First-principles data

Within PET-OMat-S (machine-learned potential), inverse spinel Fe₃O₄ (at 2 GPa) is found to have a volume of 11.3 Å³ per atom. Experiment gives Fe3O4 (Fd-3m) at ambient pressure a volume of 10.58 Å³/atom (293 K, diffraction).
Sc₃InGa₂N₆ (space group Cm, #8) (+1.5% biaxial strain in the (001) plane) was studied in HSE06+D3(BJ), where its computed lowest direct band-gap energy E_dir equals 2.544 eV.
Within PET-OMat-S+D3(BJ) (machine-learned potential), BaSrTi₂O₆ (space group Pmm2, #25) (-0.5% biaxial strain in the (100) plane) (remark: doubtful: the cells may differ in a second way, such as a distortion that only some of them made, so their differences needn't come from the stated change) is found to have a strain energy Es of -0.203 meV atom⁻¹ and an average in-plane stress (tensile positive) of -0.473 GPa.
Within DFT (PBEsol), In₃AlGa₂P₆ (space group P31m, #157) (+2% biaxial strain in the (0001) plane, other dimensions held) is found to have a harmonic average of the effective mass of holes over crystal directions of 0.206 m_0, a strain energy Es of 9.654 meV atom⁻¹ and an average in-plane stress (tensile positive) of 3.255 GPa.
Within DFT (PBE), La₂TiScO₆ (space group P4/mmm, #123) is found to have an average DOS within approximately ±0.2 eV of the Fermi level of 0.392 states/eV per atom.
2H delafossite CuGaO₂ (+3% biaxial strain in the (0001) plane) was studied in RPBE, where its computed Eg equals 0.91 eV. As measured, unstrained CuGaO2 (phase not stated) has an optical gap of 3.6 eV (direct absorption edge, at F and L points).
Within DFT (PBE), Sr₂CaHf₂O₇ (space group I4mm, #107) is found to have a volume of 14.6 Å³ per atom.
Within DFT-LDA, Ba₂ScTaO₆ (space group Fm3̄m, #225) is found to have a computed Eg of 3.07 eV. Experiment gives Ba2ScTaO6 (Fm-3m) a band gap of 4.66 eV (powder, diffuse reflectance).
Sn3GeO8 (space group C2/m) (-3% uniaxial strain along [100]) was studied in DFT (PBEsol), where its effective mass of electrons equals 0.17 m_0.
Within MACE-MPA-0 (machine-learned potential), La₂LuTaO₇ (space group Cmmm, #65) is found to have a volume of 14.7 Å³ per atom.
Within DFT (PBE), CrTa (space group Cmmm, #65) (on the lattice of GaTa) is found to have a computed Eg of 0.00 eV.
AgCd2InSe4 (space group P1) (on the lattice of AgZn2InSe4) was studied in DFT (PBE) (remark: doubtful: the cells may differ in a second way, such as a distortion that only some of them made, so their differences needn't come from the stated change), where its computed lowest direct band-gap energy E_dir equals 0.459 eV.
ScGaAlN₃ (space group I4mm, #107) (-3% biaxial strain in the (001) plane, other dimensions held) was studied in DFT (PBEsol) (remark: without LO-TO splitting), where its highest optical phonon frequency at Γ equals 729 cm⁻¹.
Mo₄S₅Se₃ (space group P3m1, #156) was studied in PBE+D3(BJ), where its softest optical mode frequency at q = 0 (negative if unstable) equals 21.49 cm⁻¹.
Within PBE+U, Gd₄CdCoS₈ (space group F4̄3m, #216) is found to have a magnetic moment per atom of 2.21 μB per atom.
Within DFT (PBE), CaMnAsBi (space group I4/mmm) (+3% biaxial strain in the (001) plane) is found to have a cell length a of 4.465 Å, a c of 20.40 Å, a density ρ of 6.189 g cm⁻³, an average nearest-neighbour interatomic distance of 2.918 Å, a shortest Ca–X distance (X in the first shell) of 3.357 Å and a largest Ca–ligand distance in the first coordination shell of 3.421 Å.